With GW (G0W0 from HSE06), we obtain for AgMnZnAsTe4 (I-4) (on the lattice of AgLiMnAsTe4) a calculated E_g of 1.26 eV.

Calculations on CS2 (R-3c) with rVV10 yield an average volume per atom of 25.2 Å³ per atom.

With PET-OMat-S (machine-learned potential), we obtain for Pt5Mn3 (P2/m, No. 10) a B_0 of 172 GPa.

With r²SCAN, we obtain for Cs2NaScCl6 (P4/mmm) (P4/mmm order with 67% unlike pairs) an average volume per atom of 29.3 Å³ per atom.

Calculations on monoclinic dysprosium niobate with HSE06 yield a magnetic moment per atom of 0.83 μ_B/atom.

With HSE06, we obtain for AlCdH5 (Immm, No. 71) a calculated E_g of 0.67 eV.

With PBEsol, we obtain for Tl6Co5Mn (Cmmm, No. 65) (+2% biaxial strain in the (001) plane, other dimensions held) a magnetic moment per atom of 0.67 μ_B/atom.

Calculations on ordered Sr2.5Ca0.5Cd2 (P4/mmm, No. 123) (+1% biaxial strain in the (001) plane) with LDA yield a density of states within about 0.2 eV of the Fermi energy of 0.770 states/eV per atom.

Calculations on PtSrSbAs (P-1, No. 2) with PBEsol yield a mass density of 8.297 g/cc, an average nearest-neighbour interatomic distance of 2.735 Å, a unit-cell parameter a of 6.623 Å, a lattice parameter b of 6.685 Å and a lattice parameter c of 8.970 Å.

As measured, TiO (Fm-3m) has a volume of 9.11 Å³/atom (diffraction). With MACE-MPA-0 (machine-learned potential), we obtain for TiO (F-43m) an average volume per atom of 11.8 Å³ per atom.

Calculations on Mg2Ge (magnesium germanide) (Pnma, No. 62) with PBEsol yield a density of states within about 0.4 eV of the Fermi energy of 0.219 states/eV per atom.

With MACE-MPA-0 (machine-learned potential), we obtain for TaSeS (R3m, No. 160) (R3m order with 25% unlike pairs) (remark: doubtful: it includes the strain energy of another functional's geometry) an E_f of -0.94 eV per atom.

Calculations on kesterite-type CZTS (at 4 GPa) with r2SCAN0 yield a calculated E_g of 2.49 eV.

With SCAN+rVV10, we obtain for Co3RhN (Pm-3m, No. 221) an E_f of 0.02 eV per atom.

With TM, we obtain for Al3Ga2N4P (I-4m2, No. 119) a density of states within about 0.2 eV of the Fermi energy of 0.022 states/eV per atom.

With GLLB-SC, we obtain for ordered Ga0.25Al0.75N (P-43m, No. 215) a reciprocal of the direction-averaged inverse hole effective mass of 0.679 m_0.